DFT results

Task: estimate the DD-r²SCANH result for CaPb2Br5Cl (space group Cm, no. 8).
Answer: computed minimum direct energy gap 5.327 eV

Task: estimate the r²SCAN+rVV10+SOC result for PbZn3S4 (space group P-43m, no. 215).
Answer: direction-averaged hole mass m_h (harmonic mean) 0.823 m_e

Q: What does rev-vdW-DF2 give for Zn2Sn2SeTe3 (space group R3m, no. 160)?
A: The ΔH_f is -0.32 eV atom⁻¹.

Task: estimate the r²SCAN result for orthorhombic magnesium silicon nitride (space group Pna21, no. 33) (biaxially strained by +2.25% in the (100) plane).
Answer: computed minimum direct energy gap 4.855 eV
In experiments on MgSiN2 (Pna21), the smallest direct gap is 6.35 eV (film, optical transmittance).